formula  space group  case  theory  remark  result  experimental value
Ru4AsP  P4mm  Zn substituting for As, 1 in 4  PBEsol  -  substitutional energy 1.14 eV  -
NbP (11$\bar{2}$0)  P$\bar{6}$m2  t$_{film}$ = 11.5 Å  PBE  -  electron work function 4.01 eV  -
Mg2Zn2S3Se  P3m1  -  PBE0@PBE  -  calculated bandgap energy 3.78 eV  -
CuAl$_3$ (111)  Pm$\bar{3}$m  t$_{film}$ = 4.5 Å  r²SCAN+rVV10  -  calculated bandgap energy 0.00 eV  -
AlBN2  R3m  (11-20) surface, 7.1 Å film  rSCAN  -  ionization potential 5.07 eV  -
CdGeP2  R3m  (11-20) surface, 4.0 Å film  LDA  -  E$_{vac}$ − E$_{CBM}$ 4.50 eV  CdGeP2 (chalcopyrite, I-42d): electron affinity 3.98 eV
ceria (CeO$_2$)  Fm$\bar{3}$m  (111) facet, t$_{film}$ = 9.5 Å  PBE  -  ionization potential 6.30 eV  CeO2 (Fm-3m): ionisation energy 7.7 eV (film, (111) face, photoelectron spectroscopy)
ordered Sn$_{0.25}$Si$_{0.75}$  P2$_1$/m  bismuth on the tin site, substitution level 1/8  PBE  doubtful: it includes the strain energy of another functional's geometry  substitutional energy 0.83 eV  -
Hg$_3$S$_2$Te (11$\bar{2}$0)  P3m1  t$_{film}$ = 4.4 Å  r2SCAN  -  E$_{vac}$ − E$_{CBM}$ 4.03 eV  -
MgSiO$_3$ (100)  C2/m  t$_{film}$ = 10.3 Å  WC  -  ionization potential 6.53 eV  -
ordered Ge$_{0.5}$Si$_{0.5}$O$_2$ (100)  C2  t$_{film}$ = 4.2 Å  PBE  -  ionization potential 8.16 eV  -
CuInO$_2$  P3m1  -  PBE  -  volume per atom 14.4 Å^3/atom  CuInO2 (R-3m): volume 13.60 Å³/atom (diffraction)